Simulation summary

crystal	symmetry	case	method	remark	result	observed
WNbC2	P4/mmm	-	PBE	doubtful: it includes the strain energy of another functional's geometry	E<sub>f</sub> -0.20 eV/atom	-
PbSe	P63/mmc	-	PBE	-	lowest zone-center optical phonon frequency (negative if imaginary) 10.58 cm-1	-
MoW<sub>2</sub>NbSe<sub>8</sub>	P-6m2	-4.5% biaxial strain in the (0001) plane	PW91	-	DOS within ~0.4 eV of E<sub>F</sub> 0.263 states/eV per atom	-
Sn<sub>3</sub>SSe<sub>5</sub>	P3m1	-4.5% uniaxial strain along [0001]	r²SCAN+rVV10	-	computed minimum direct energy gap 0.873 eV	unstrained Sn3SSe5 (alloy, P-3m1): optical gap 1.41 eV (300 K, piezoreflectance)
PtTiS<sub>4</sub>	P2/m	-	SevenNet-l3i5 (machine-learned potential)	doubtful: it includes the strain energy of another functional's geometry	E<sub>f</sub> -0.78 eV/atom	-
Mn<sub>2</sub>P<sub>2</sub>S<sub>3</sub>Se<sub>3</sub>	Cm	-1.5% biaxial strain in the (001) plane, other dimensions held	PBE0	-	highest spin moment of any atom 4.428 μB	unstrained MnPS1.5Se1.5 (alloy, layered rhombohedral, MnPSe3 type, R-3): ordered moment 4.37 μB (for Mn, 15 K, neutron magnetic PDF)
ScSbSe<sub>2</sub>Te	R3m	-	PBE+D3(BJ)	-	compression modulus 43 GPa	-
YAlO3	R-3c	-	PBE	-	hole effective mass m<sub>h</sub>* harmonically averaged over directions 0.934 m_e	-
Li6CSe	P-6m2	-	PBE+SOC	-	DOS within ~0.2 eV of E<sub>F</sub> 0.100 states/eV per atom	-
Cu3Ni	I4/mmm	+1% uniaxial strain along [100]	MEAM (force field)	-	E<sub>strained</sub> − E<sub>unstrained</sub> 0.330 meV atom⁻¹; stress along the uniaxial loading direction (positive for tension) 0.924 GPa	-
Ru<sub>2</sub>BaSrO<sub>6</sub>	Fm-3m	at 4 GPa	r²SCAN	-	net spin moment 0.41 μB per atom	-
ZrHfSr<sub>2</sub>O<sub>6</sub>	I4/m	-	PBE	-	lattice constant a 5.797 Å; c-axis length 8.364 Å; D<sub>calc</sub> 6.391 g/cm^3; average nearest-neighbour interatomic distance 2.197 Å; minimum distance from O to its nearest neighbors 2.082 Å; largest O–ligand distance in the first coordination shell 2.108 Å	-